Formula; Space group; Case; Functional; Remark; Volume per atom [A^3/atom]; measured
SrZn2P2; P-3m1; -; PBEsol; -; 20.0; -
ZnMg2BN3; P6_3/mmc, hexagonal; -; GAM; -; 12.7; -
ordered In0.75Al0.25Sb; I-42m, tetragonal; -; PBEsol; -; 33.2; -
AlGa2As3; P3m1, trigonal; (0001) plane strained biaxially by +3.6%; PBEsol; -; 24.0; -
IrMn3; Pm-3m, cubic; -; LDA; doubtful; 11.1; -
ScAuS2; R-3m; -; PET-MAD-S 1.6 (machine-learned potential); -; 22.8; -
CdMgSi2P4; I-4, tetragonal; (001) plane strained biaxially by -1.2%; PBEsol; -; 20.6; -
CuAgSb; F-43m, cubic; -; HSE06; -; 19.7; -
BaGe2; P-3m1; -; HSE06; -; 27.8; BaGe2 (I41/amd): volume 27.93 Å³/atom (diffraction)
Pb3SeTe2; Immm, orthorhombic; -; HSE06; -; 32.8; -
ordered Cd0.8Mg0.2Se; I-4m2, tetragonal; -; r2SCAN; -; 28.3; -
SnCoCa; P4/nmm, tetragonal; -; HISS; -; 24.2; -